aluminum arsenate (AlAsO4) (P3221), constrained to the AlPO4 lattice; GGA-PBE; theoretical band gap 4.15 eV
rhombohedral BiAlO3 (R3c), 2.5 GPa, relaxed from R3c; PBE0@PBE; theoretical band gap 4.86 eV
rock-salt BaTe (Fm-3m); PBEsol0; theoretical band gap 2.70 eV
rutile germanium dioxide, (001) biaxial strain, ε = +2.4%; GGA-PBEsol; theoretical band gap 1.38 eV; vs observed: unstrained GeO2 (rutile, P42/mnm): band gap 4.68 eV (10 K, optical absorption)